- rhombohedral Cu₃Ni₂ (space group R3̄m, #166), point defect Pt_Ni, 12.5% Pt: DFT-LDA (remark: doubtful) total spin moment per cell 0.005 μB, largest on-site spin moment 0.001 μB
- triclinic Al₂GaIn₃N₆ (space group P1, #1): r2SCAN meta-GGA length of lattice vector a 3.313 Å, cell parameter along the b axis 5.387 Å, unit-cell parameter c 8.894 Å
- WC-type NbN (space group P6̄m2, #187): WC electronic DOS in a window of about ±0.2 eV centered on the Fermi energy 0.116 states/eV per atom
- monoclinic Ga₄InAlAs₆(010) (space group Cm, #8), 12.2 Å film: HSE06@PBE theoretical bandgap 1.44 eV
- orthorhombic GaNi₂As (space group Pmn2₁, #31): DFT-LDA formation energy from the elements -0.37 eV per atom
- HfTiMoN3 (space group Pm): rSCAN electronic DOS in a window of about ±0.4 eV centered on the Fermi energy 0.287 states/eV per atom
- monoclinic GeSi₃O₈ (space group C2/m, #12), point defect N_O (site 1 of 3), 6.25% N: PBE+D3(BJ) total spin moment per cell 1 μB, largest on-site spin moment 0.289 μB
- orthorhombic IrHfSi₂(100) (space group Pmn2₁, #31), 8.1 Å film: GGA-PBE work function 4.48 eV
- orthorhombic CaSrC₂As₄ (space group Pmmm, #47), point defect La_Sr, 1 in 4: DFT-LDA length of lattice vector a 5.336 Å, cell parameter along the b axis 5.322 Å, unit-cell parameter c 6.851 Å, average distance from the dopant site to its 2 nearest neighbors 2.647 Å, volumetric strain based on volume per atom -1.101 %
- tetragonal RuHfPb₂O₆ (space group P4/mmm, #123): MACE-MPA-0 (machine-learned potential) bulk modulus 174 GPa
- LiSbSe2 (space group P21/m), (010) surface, 14.4 Å film: HSE06@PBE electron affinity χ 4.48 eV
- orthorhombic Be₆P₂BiAs (space group Fmm2, #42): GGA-PBE average distance between Bi and its 6 nearest neighbours 2.530 Å
- trigonal AlGaInAs₃(112̄0) (space group P3m1, #156), 8.2 Å film: HSE06 hybrid DFT E_vac − E_VBM 5.51 eV
- D019 Co₃W(0001), 4.0 Å film: GGA-PBEsol work function 5.14 eV
- hexagonal Ti₂Zr(101̄0) (space group P6/mmm, #191), 16.1 Å film: WC (remark: doubtful: it includes the strain energy of another functional's geometry) specific surface energy 2.22 J m-2
- trigonal NbScS₂Se₂ (space group P3m1, #156): PBE+D3(BJ) (remark: doubtful) unit-cell parameter c 11.53 Å
- tetragonal CaBGeP(100) (space group P4/nmm, #129), 4.0 Å film: GGA-PBEsol work function 3.90 eV
- rhombohedral NbLiS₃ (space group R3̄, #148): GGA-PBEsol (remark: without LO-TO splitting) highest phonon wavenumber at q = 0 (without LO–TO splitting) 397 cm-1
- tetragonal HfSi₄C₅(100) (space group I4̄, #82), 3.5 Å film: GGA-PBEsol work function 4.42 eV
- rhombohedral RuCaN₂ (space group R3m, #160), point defect V_Ca⁰, 28-atom cell: GGA-PBE electronic DOS in a window of about ±0.4 eV centered on the Fermi energy 0.570 states/eV per atom
- CdZnSe2 (space group P3m1), (11-20) surface, 10.3 Å film: PBEsol+D3(BJ) E_vac − E_VBM 5.73 eV
- monoclinic Zn₃MgO₄(010) (space group Cm, #8), 4.9 Å film: HSE06@PBE theoretical direct band gap 3.635 eV [observed: Mg0.25Zn0.75O (alloy, wurtzite, P63mc): band gap 3.8 eV (film, 300 K, optical absorption)]
- SiSSe, 2D sheet: GGA-PBE (remark: doubtful) E_vac − E_VBM 6.00 eV
- monoclinic MoWSi₄(100) (space group C2/m, #12), 15.6 Å film: GGA-PBEsol mean distance to the closest neighbouring atom 2.560 Å, extent of the slab's atomic coordinates along the surface normal 14.16 Å, minimum interatomic distance 2.512 Å
- monoclinic YLuLa₂O₆ (space group Pm, #6), point defect V_La⁰ (site 1 of 2), 30-atom cell: GGA-PBEsol total spin moment per cell 3 μB, largest on-site spin moment 0.450 μB
- MnFeAl2F10 (space group C2/m): r2SCAN+rVV10 net spin moment 0.64 μB/atom
- monoclinic Sn₂GeSe₆ (space group C2/m, #12): SevenNet-0+D3(BJ) (machine-learned potential) G_VRH 10.91 GPa, Hill-averaged Young's modulus 28.48 GPa, polycrystalline Poisson's ratio ν (Hill average) 0.305
- HAlO₂, point defect V_O⁰ (4-fold site) in a sheet, 32-atom cell: HSE06 hybrid DFT (remark: doubtful) E_vac − E_VBM 3.79 eV
- monoclinic CrMoW₂N₄ (space group Cm, #8): HSE06 hybrid DFT largest on-site spin moment 2.505 μB
- SnGe3 (space group R3m), neutral H interstitial, 28-atom cell: r2SCAN meta-GGA largest displacement magnitude among host-lattice atoms 0.456 Å
- RhCoPt2 (space group C2/m), (010) surface, 8.1 Å film: GGA-PBEsol mean distance to the closest neighbouring atom 2.550 Å, extent of the slab's atomic coordinates along the surface normal 6.646 Å, minimum interatomic distance 2.424 Å
- rhombohedral AlInPSb(112̄0) (space group R3m, #160), 6.4 Å film: r2SCAN meta-GGA electron affinity χ 4.64 eV